First-principles data

At the HSE06 with spin-orbit coupling level, hexagonal AuBaH (P-6m2) shows a CBM spin splitting (HSE06) of 331 meV, a HSE06+SOC band gap of 1.88 eV, a valence-band-edge spin splitting calculated with HSE06 of 0.000 meV, a HSE06 valence-band-edge Rashba constant of 0.00 eV Å, a difference between the minimum direct gap and the fundamental gap (HSE06+SOC) of 0.57 eV and a HSE06 VBM valley splitting of 0.000 meV.
At the HSE06 level, tetragonal Cd2SiO4 (cadmium orthosilicate) (I-42m) shows a calculated VBM–CBM gap of 3.40 eV.
At the HSE06 level, orthorhombic BiCd2Cs2Sb (Pmm2) shows a calculated direct band gap of 0.17 eV.
At the r2SCAN level, orthorhombic CGeRe2Y (Cmcm) shows a net magnetization of 0.00 μ_B/atom.
At the r2SCAN+rVV10 level, Sb2TeSe2 (R-3m) shows a net magnetization of 0.00 μ_B/atom.
According to r2SCAN+rVV10 with independent particles and HSE06's gap, Sr2CuSbI2 (R3m) has a high-frequency dielectric constant ε∞ in the independent-particle approximation of 6.13, a polarization anisotropy of the absorption onset of 0.92 eV, a theoretical maximum solar cell efficiency for a film 500 nm thick of 14.4 % and an absorption coefficient at 589 nm of 6.07 per μm.
At the r2SCAN level, monoclinic ClKO2Se (P21/m) shows a net magnetization of 0.00 μ_B/atom.
At the r2SCAN level, HfSeS (F-43m) shows a density of 6.50 g/cm^3 and a cohesive energy per atom of 5.61 eV per atom.
According to r2SCAN, fluorite-type CuAl2 (Fm-3m) has a mean atomic volume of 15.7 Å^3/atom. In experiments on CuAl2 (I4/mcm), the volume is 14.96 Å³/atom (diffraction).
According to r2SCAN, cubic LiPt2 (Fd-3m) has a net magnetization of 0.00 μ_B/atom.
At the r2SCAN level, tetragonal GeK3NiSr (P4/nmm) shows a net magnetization of 0.00 μ_B/atom.
According to r2SCAN, orthorhombic GaInO3 (Ibca) has a ΔHf of -1.91 eV per atom.
At the r2SCAN level, trigonal Al4As2O9 (P-3c1) shows a ΔHf of -2.61 eV per atom.
At the PBEsol, harmonic level, trigonal Li7Si2 (P-3m1) shows a softest optical mode frequency at q = 0 in GGA-PBEsol (negative if unstable) of 113 cm⁻¹, a GGA-PBEsol frequency of the top Gamma-point phonon excluding the LO shift of 422 cm⁻¹, a PBEsol-calculated frequency of the lowest-lying cell-doubling phonon (negative for an unstable mode) of 78 cm⁻¹, a GGA-PBEsol frequency of the leading phonon instability (negative, 0 if absent) of 0 cm⁻¹, a highest phonon frequency calculated with PBEsol of 448 cm⁻¹ and a centroid of the PBEsol phonon density of states of 290 cm⁻¹.
According to r2SCAN+rVV10, Al2TeO6 (P42/mnm) has a mean atomic volume of 9.6 Å^3/atom.
At the r2SCAN+rVV10, averaged at 300 K level, Hg3In2Se5I2 (P1) shows an average hole effective mass of 0.95 m0.
According to vdW-DF3-opt2, triclinic Zn2P2Se6 (zinc phosphorus triselenide) (P-1) has a net magnetization of 0.00 μ_B/atom.
At the r2SCANh level, monoclinic K2O4ScY (C2/m) shows a ΔHf of -3.01 eV per atom.
According to r2SCAN+rVV10, NaBeF3 (R-3c) has a net magnetization of 0.00 μ_B/atom.
According to r2SCAN, WO3 (Fd-3m) (remark: without LO-TO splitting) has an ω_max(Γ) of 986 cm⁻¹.
According to PBEsol, tetragonal Sb3SeTh2 (P4mm) has an electrical resistivity at 300 K of 16.5 micro-ohm cm.
According to r2SCAN, monoclinic RbSb2Te4Tl (C2) has an electronic contribution to the dielectric constant of 10.70.
At the r2SCAN with spin-orbit coupling level, Li2ZnGeTe4 (I-4) shows a spin-orbit split-off energy ΔSO (r2SCAN) of 0.841 eV, a spin splitting at the top of the valence band with the r2SCAN meta-GGA of 7 meV, a r2SCAN-calculated Rashba SOC parameter α of the VB edge of 0.23 eV Å, a r²SCAN VB-edge uniaxial spin fraction of 50 % and a r2SCAN overall share of valence-band-edge spins along a single axis of 50 %.
According to r2SCAN, tetragonal N5Ta4 (I4/m) has a spectral width of the transparent region above the lowest plasmon frequency of 0.00 eV, a width of the hyperbolic energy window of 0.81 eV, a C* value in CIELAB colour space of 8, a perceptual lightness L* of 85, a CIE b* of 8 and a lowest principal plasma energy of 2.98 eV.